Computed values

## antifluorite Na₂O
HSEsol results
computed least direct gap: 3.53 eV

## NiTa2O6 in P42/mnm, on the r2SCAN+U structure
G₀W₀@HSE06 results
computed least direct gap: 4.91 eV

## As₂Zn₃ in P4₂/nmc, No. 137
r²SCANh results
computed least direct gap: 0.70 eV
measured: As2Zn3 (I41/acd): band gap 1.0 eV

## Ba₂Cu₃NaS₅ in C2/m, No. 12, on the r2SCAN structure
an optimally tuned hybrid with spin-orbit coupling results
computed least direct gap: 2.44 eV